Simulation summary

We ran SevenNet-0 (machine-learned potential) on BiVO3 [R3m] (remark: without LO-TO splitting) and found that its highest zone-center phonon is 464 cm⁻¹. When NbN [#225] is calculated with PBE (remark: without LO-TO splitting), the highest zone-center phonon is 374 cm⁻¹. We ran PBE+D3(BJ) on O1-NiO₂ (remark: without LO-TO splitting) and found that its highest zone-center phonon is 629 cm⁻¹. When InGa2P3 [P3m1] (-3.6% biaxial strain in the (11-20) plane) is calculated with PET-OMAD-S (machine-learned potential) (remark: without LO-TO splitting), the highest zone-center phonon is 388 cm⁻¹. We ran PBEsol on GaAlB₂N₄ [#8] (-1.5% uniaxial strain along [001]) (remark: without LO-TO splitting) and found that its highest zone-center phonon is 1034 cm⁻¹. We ran GFN1-xTB (tight binding) on NbWS₂Se₂ [#187] (remark: without LO-TO splitting) and found that its highest zone-center phonon is 433 cm⁻¹. When Ba₃GeS₄ [#221] is calculated with RPBE (remark: without LO-TO splitting), the highest zone-center phonon is 192 cm⁻¹. We ran MACE-MPA-0 (machine-learned potential) on YAl₃O₆ [#146] (-3.6% uniaxial strain along [0001]) (remark: without LO-TO splitting) and found that its highest zone-center phonon is 757 cm⁻¹. When BaCaOS [R3m] is calculated with PBE (remark: without LO-TO splitting), the highest zone-center phonon is 313 cm⁻¹. When zinc-blende GaAs [F-43m] (+3% biaxial strain in the (001) plane) is calculated with bond-order (force field) (remark: without LO-TO splitting), the highest zone-center phonon is 295 cm⁻¹. In experiments on unstrained GaAs (F-43m), the highest zone-centre phonon is 268.2 cm⁻¹ (far-infrared ellipsometry). We ran vdW-DF-C09 on TiO2-II [Pbcn] (+1% uniaxial strain along [001], other dimensions held) (remark: without LO-TO splitting) and found that its highest zone-center phonon is 807 cm⁻¹. When unstrained TiO2 (rutile, P42/mnm) is measured, the highest zone-centre phonon is 826 cm⁻¹ (single crystal, B2g mode). When Tl₂InI₃ [#65] is calculated with PET-MAD-S 1.6 (machine-learned potential) (remark: without LO-TO splitting), the highest zone-center phonon is 66 cm⁻¹. When CoNi2Cu2 [R3m] is calculated with PET-OMat-S (machine-learned potential) (remark: without LO-TO splitting), the highest zone-center phonon is 282 cm⁻¹. We ran MACE-MPA-0 (machine-learned potential) on MoCo₂ [#227] (remark: without LO-TO splitting) and found that its highest zone-center phonon is 290 cm⁻¹. We ran PBE on YBiAl₂O₆ [#121] (remark: without LO-TO splitting) and found that its highest zone-center phonon is 732 cm⁻¹. When Na₂Hf₃Cl₈ [#160] is calculated with PET-MAD-S 1.6 (machine-learned potential) (remark: without LO-TO splitting), the highest zone-center phonon is 288 cm⁻¹. When ScIr [#221] (on the lattice of LuIr) is calculated with PBEsol (remark: without LO-TO splitting), the highest zone-center phonon is 159 cm⁻¹. When Ge2SSe [R-3m] is calculated with PBEsol (remark: without LO-TO splitting), the highest zone-center phonon is 199 cm⁻¹. We ran LDA on MoCrS₄ [#187] (-1.2% biaxial strain in the (0001) plane) (remark: without LO-TO splitting) and found that its highest zone-center phonon is 512 cm⁻¹. We ran MACE-MPA-0 (machine-learned potential) on Ni₃Ag₃Sn₂ [#25] (remark: without LO-TO splitting) and found that its highest zone-center phonon is 184 cm⁻¹. When ordered Hf₀.₅Ti₀.₅N [#156] is calculated with MACE-MPA-0 (machine-learned potential) (remark: without LO-TO splitting), the highest zone-center phonon is 534 cm⁻¹. When GaAlNBi [Pmm2] is calculated with PBEsol (remark: without LO-TO splitting), the highest zone-center phonon is 729 cm⁻¹. When CaPbTe₂ [#123] is calculated with PBE (remark: without LO-TO splitting), the highest zone-center phonon is 141 cm⁻¹. We ran MACE-MPA-0 (machine-learned potential) on CeGa₃B₃ [#160] (remark: without LO-TO splitting) and found that its highest zone-center phonon is 997 cm⁻¹. We ran PBEsol on ordered LiCl₀.₅Br₀.₅ [#156] (remark: without LO-TO splitting) and found that its highest zone-center phonon is 373 cm⁻¹. We ran LDA on BAs [#194] (-0.5% biaxial strain in the (0001) plane) (remark: without LO-TO splitting) and found that its highest zone-center phonon is 864 cm⁻¹. Experiment gives unstrained BAs (zinc blende, F-43m) a highest zone-centre phonon of 698 cm⁻¹ (single crystal, 294 K, Raman spectroscopy). We ran PET-OMat-S (machine-learned potential) on NiGa2O4 [I4/mmm] (remark: without LO-TO splitting) and found that its highest zone-center phonon is 747 cm⁻¹. We ran PBEsol on ordered Si₀.₃₇₅Ge₀.₆₂₅ [#25] (+1.5% biaxial strain in the (100) plane, other dimensions held) (remark: without LO-TO splitting) and found that its highest zone-center phonon is 440 cm⁻¹. We ran GFN1-xTB (tight binding) on WMoSe4 [P-6m2] (-2.25% uniaxial strain along [0001], other dimensions held) (remark: without LO-TO splitting) and found that its highest zone-center phonon is 306 cm⁻¹. We ran PBEsol on SrAlSn [#187] (remark: without LO-TO splitting) and found that its highest zone-center phonon is 321 cm⁻¹. When MgS [#186] (at 6 GPa) is calculated with PBEsol (remark: without LO-TO splitting), the highest zone-center phonon is 455 cm⁻¹. In experiments on MgS (Fm-3m) at ambient pressure, the highest zone-centre phonon is 240 cm⁻¹ (infrared spectroscopy). We ran SevenNet-l3i5 (machine-learned potential) on SiZrO₄ [#119] (-2.4% biaxial strain in the (001) plane) (remark: without LO-TO splitting) and found that its highest zone-center phonon is 797 cm⁻¹. When unstrained SiZrO4 (zircon, tetragonal, I41/amd) is measured, the highest zone-centre phonon is 1008 cm⁻¹ (Raman spectroscopy).